Calculated properties

[HSE12s] Ni6GeAs (P4/mmm, #123): theoretical band gap = 0.00 eV
[HSE06] Mg2STe (I-42d), at 2 GPa: theoretical band gap = 3.54 eV
[HISS] BaGa (R-3m), +3% uniaxial strain along [11-20], other dimensions held: theoretical band gap = 0.00 eV
[DD-r2SCANH] cadmium aluminum sulfide (R-3m, #166): theoretical band gap = 3.14 eV [lab value: CdAl2S4 (I-4): band gap 3.82 eV (single crystal, 295 K, transmittance and reflectance)]
[HISS] NbMoPt4 (Pmmm, #47): theoretical band gap = 0.00 eV
[HSE06] Tl3VSe4 (I-43m, #217): theoretical band gap = 2.41 eV
[HSE06] Fe6Sn3Si2Ge (Immm, #71): theoretical band gap = 0.00 eV
[B1WC] Ta2O5 (C2/m), at 9 GPa: theoretical band gap = 3.46 eV [lab value: Ta2O5 (phase not stated) at ambient pressure: band gap 4.0 eV (approximate)]